When Rb2PdH6 (space group Fm-3m) is calculated with M05-2X, the calculated smallest direct gap is 6.702 eV.

We ran PBEsol on Pb5Si7 (space group P3m1) and found that its energy of formation is 0.42 eV per atom.

We ran PET-OMAD-S (machine-learned potential) on orthorhombic MoSiZr (space group Fmmm, #69) (remark: without LO-TO splitting) and found that its top optical phonon is 419 cm⁻¹.

We ran HSE06 on tetragonal HfMoPdTi (space group P4mm, #99) and found that its lowest optical phonon at the zone centre (negative if imaginary) is 75.01 cm⁻¹.

When Ag3As11 (space group Cm) (+2% biaxial strain in the (001) plane) is calculated with PBEsol (remark: doubtful: a label or description may not fit the structure that was computed), the mean in-plane stress, positive in tension is 1.413 GPa.

When AuCu4Sn (space group F-43m) is calculated with LDA, the density of states within about 0.2 eV of the Fermi level is 0.353 states/eV per atom.

When α-MoB2 (space group P6/mmm) is calculated with PBEsol, the volume is 8.6 Å³ per atom. In the lab, MoB2 (P6/mmm) shows a volume of 8.36 Å³/atom (diffraction).

When rhombohedral Cu2Ni3Sn2 (space group R-3m, #166) is calculated with PBEsol, the lowest optical phonon at the zone centre (negative if imaginary) is 47.54 cm⁻¹.

When HfNb2Mo3 (space group Cmmm) is calculated with r2SCAN (remark: without LO-TO splitting), the top optical phonon is 231 cm⁻¹.

When LaGa2 (space group P6/mmm) is calculated with r2SCAN+SOC, the energy of formation is -0.82 eV per atom. Measurements on it find a formation enthalpy of -0.7151 eV/atom (298.15 K, liquid gallium solution calorimetry).

When rhombohedral BiK4SbZn (space group R3m, #160) is calculated with r2SCAN+D3(BJ), the mean electron mass is 0.23 electron masses.

When orthorhombic ordered Cd0.5Hg0.5Se (space group Pmn21, #31) is calculated with r2SCAN+D3(BJ) (remark: doubtful: the gap is so narrow that the bands may be crossed or inverted), the calculated band gap is 0.13 eV.

We ran PBEsol on rhombohedral KLaS2 (space group R-3m, #166) (+1.5% strain applied along the [1-100] axis) and found that its lowest optical phonon at the zone centre (negative if imaginary) is 92.88 cm⁻¹, its mean electronic relative permittivity is 4.849 and its long-wavelength refractive index (mean over directions) is 2.202.

When tetragonal Bi4Cd2GeSi (space group I-4, #82) (at 3 GPa) is calculated with r2SCAN+SOC, the density of states within about 0.2 eV of the Fermi level is 0.086 states/eV per atom.

We ran HSE06 on orthorhombic GaMo (space group Cmcm, #63) and found that its density of states within about 0.2 eV of the Fermi level is 0.603 states/eV per atom and its mean Fermi velocity is 4.716 10⁵ m/s.

We ran r2SCAN+D4 on rhombohedral Ba3O4Zn (space group R-3c, #167) and found that its energy of formation is -2.54 eV per atom.